Calculated properties

formula & symmetry & system & theory & remark & result & experimental value \\
\hline
zinc-blende GaAs & F-43m & +3% biaxial strain in the (001) plane & bond-order (force field) & - & softest optical mode frequency at q = 0 (negative if unstable) 292.6 cm⁻¹ & - \\
PtNi$_{3}$Ge$_{2}$Si$_{2}$ & Amm2, No. 38 & - & DFT-PBE & - & D(E) averaged from about 0.2 eV below to about 0.2 eV above E$_{F}$ 0.301 states/eV per atom & - \\
CsTaS$_{3}$ & P6$_{3}$mc, No. 186 & +2% biaxial strain in the (0001) plane & HSE06@PBE & - & calculated min. direct gap 1.336 eV & - \\
Cu2ZnSnO4 & P-3m1 & -0.8% biaxial strain in the (0001) plane & DFT-PBEsol & doubtful & D(E) averaged from about 0.2 eV below to about 0.2 eV above E$_{F}$ 0.450 states/eV per atom & - \\
Al$_{5}$BN$_{3}$As$_{3}$ & Cm, No. 8 & at 3 GPa & DFT (LDA) & doubtful & D(E) averaged from about 0.4 eV below to about 0.4 eV above E$_{F}$ 0.146 states/eV per atom & - \\
α-Bi$_{2}$SeO$_{5}$ & - & - & PBE+D3(BJ) & - & d$_{max}$ from Se to its first coordination shell 1.754 Å & - \\
spinel ZnCr2S4 & Fd-3m & - & DFT-PBEsol & - & ρ$_{calc}$ 4.099 g cm⁻³; average nearest-neighbor distance 2.332 Å; cell parameter a 9.880 Å; Cr-site bond length averaged over the 6 nearest neighbours 2.373 Å & density = 4.04 g/cm³ (kalininite), a = 9.983 Å (spinel) \\
Ge$_{2}$SSe & Pmc2$_{1}$, No. 26 & +3% biaxial strain in the (001) plane, other dimensions held & DFT (LDA) & - & calculated bandgap energy 0.83 eV & unstrained Ge2SSe (alloy, Pnma): band gap = 1.38 eV (polarised absorption and photoreflectance) \\